Calculated properties

compound; symmetry; system; functional; result; measured
BaTiO2S; #25; -2.4% biaxial strain in the (010) plane, other dimensions held; DFT (r2SCAN); theoretical bandgap 1.8 eV; -
GeHf3O8; P2/m; -; hybrid DFT (HSE06); theoretical direct band gap 4.212 eV; -
IrTe2; C2/m; -1% biaxial strain in the (001) plane; DFT-PBEsol; volume per atom 23 Å³ per atom; unstrained IrTe2 (C2): volume 23.77 Å³/atom (100 K, diffraction)
Sr2PtO2S2; #44; at 3 GPa; DFT-PBE; theoretical bandgap 0.0 eV; -
CaH4HgO4; -; sheet; HSE03; theoretical direct band gap 3.084 eV; -
hafnium zirconium tin sulfide (HfZrSnS6); #156; -; PET-OMat-S+D3(BJ) (machine-learned potential); volume per atom 22 Å³ per atom; -
h-boron nitride; #194; +3% uniaxial strain along [11-20], other dimensions held; HSE06@PBE; theoretical bandgap 4.6 eV; unstrained BN (hexagonal, P63/mmc): band gap 5.95 eV
Ni11Ge2Se4; #99; +2.4% biaxial strain in the (001) plane, other dimensions held; DFT (LDA); N(E) within ~0.4 eV of EF 0.749 states/eV per atom; -